DFT (PBE) predicts that the (10-10) surface of iron monoantimonide (P63/mmc) (3.4 Å thick layer) has a net magnetic moment of 1.20 μB per atom.
DFT (PBEsol) gives the (110) surface of MnCoNi2 (Pmmm) (6.1 Å thick layer) (remark: not the ground state; doubtful) a net magnetic moment of 1.62 μB per atom.
DFT (PBE) predicts that Li2MgMn3O8 (R-3m) has a net magnetic moment of 0.64 μB per atom. In experiments on Li2MgMn3O8 (P4332), the net moment is 0.643 μB/atom (roughly, at 1.8 K, by magnetisation measurements, on a polycrystal).
DFT-LDA predicts that the (100) surface of CaMnBi2 (P4/nmm) (9.1 Å thick layer) (remark: not the ground state) has a net magnetic moment of 0.85 μB per atom.
DFT (PBE) predicts that the (100) surface of LuCoMnSi2 (I-4m2) (5.8 Å thick layer) has a net magnetic moment of 0.59 μB per atom.
DFT (PBEsol) gives the (010) surface of TiVO4 (Cmmm) (9.9 Å thick layer) a net magnetic moment of 0.17 μB per atom.
DFT (PBE) gives a free-standing 2D crystal of PbMnCl2I2 (P2/m) (number of layers: 2) a net magnetic moment of 0.83 μB per atom.
DFT (PBEsol) predicts that the (001) surface of α-Sr2VO4 (12.6 Å thick layer) has a net magnetic moment of 0.11 μB per atom.
DFT-LDA gives a (100) film of MnP (about 8 Å thick, with B for the outermost P) a net magnetic moment of 0.87 μB per atom.
DFT (r2SCAN) predicts that the (11-20) surface of hexagonal ferrous telluride (4.0 Å thick layer) has a net magnetic moment of 1.63 μB per atom.
optB88-vdW gives CoAg (P-6m2) a net magnetic moment of 0.82 μB per atom.
DFT (PBEsol) gives the (010) surface of Ca3MnO4 (C2/m) (5.0 Å thick layer) a net magnetic moment of 0.55 μB per atom.
DFT (PBEsol) predicts that the (110) surface of L21 FeCo2Ge (6.0 Å thick layer) has a net magnetic moment of 1.25 μB per atom.
DFT (PBE) gives Fe2NiSi (F-43m) a net magnetic moment of 1.19 μB per atom. Experimentally, Fe2NiSi (F-43m) has a saturation moment per atom of 1.025 μB (inverse Heusler, Hg2CuTi type, SQUID magnetometry).
DFT (PBEsol) gives the (010) surface of GdY5 (Amm2) (3.6 Å thick layer) a net magnetic moment of 1.81 μB per atom.
SCAN predicts that brunogeierite (GeFe2O4) has a net magnetic moment of 1.14 μB per atom.
DFT (PBEsol) predicts that the (001) surface of MnGe (P213) (4.8 Å film) has a net magnetic moment of 1.44 μB per atom.
DFT (r2SCAN) gives FeB-type manganese monoboride a net magnetic moment of 1.02 μB per atom. Experimentally, MnB (Pnma) has a saturation moment per atom of 0.96 μB (extrapolated to 0 K).
DFT (PBEsol) predicts that the (100) surface of neodymium copper oxide (I4/mmm) (3.9 Å thick layer) has a net magnetic moment of 0.71 μB per atom.
optB86b-vdW predicts that a (001) film of NiCu6 (about 8 Å thick ({311} on the underlying cubic axes), with Ru for the outermost Cu) has a net magnetic moment of 0.18 μB per atom.
DFT (PBE) predicts that CrZn2Te3 (Imm2) has a net magnetic moment of 0.67 μB per atom.
DFT (PBEsol) gives the (10-11) surface of Fe2Ni3 (R-3m) (8.5 Å film) a net magnetic moment of 1.45 μB per atom.
DFT (PBE) gives the (10-10) surface of NiAs-type chromium monoselenide (P63/mmc) (6.5 Å thick layer) (remark: not the ground state) a net magnetic moment of 1.99 μB per atom.
DFT (r2SCAN) predicts that Cu2Sb-type MnAlGe (P4/nmm) has a net magnetic moment of 0.75 μB per atom. Measurements on it find a saturation moment per atom of 0.567 μB (Cu2Sb type, spontaneous moment).
DFT (PBE) gives post-perovskite calcium iridate a net magnetic moment of 0.15 μB per atom. As measured, it has a saturation moment per atom of 0.008 μB (polycrystal, 5 K, SQUID magnetometry).
DFT (PBE) gives Suzuki phase Na6MnCl8 a net magnetic moment of 0.33 μB per atom.
DFT (PBEsol) predicts that nickel (Fm-3m) has a net magnetic moment of 0.62 μB per atom. When it is measured, the saturation moment per atom is 0.604 μB (extrapolated to 0 K).
DFT (PBEsol) predicts that a (100) film of YMnAl (about 10 Å thick (on the ordered crystal's own axes), with As for the outermost Al) (remark: doubtful) has a net magnetic moment of 0.10 μB per atom.
DFT (PBEsol) gives a (110) film of CoFe (about 10 Å thick, with Al for the outermost Fe) a net magnetic moment of 1.43 μB per atom.
DFT (PBEsol) gives Fe8Co4Ni3Pd (Pmm2) a net magnetic moment of 1.77 μB per atom.
DFT (PBE) gives the (010) surface of BiVN2F2 (Cmmm) (7.5 Å thick layer) a net magnetic moment of 0.02 μB per atom.
DFT (r2SCAN) gives TaNbMo2Ir4Si4 (Pm) a net magnetic moment of 0.14 μB per atom.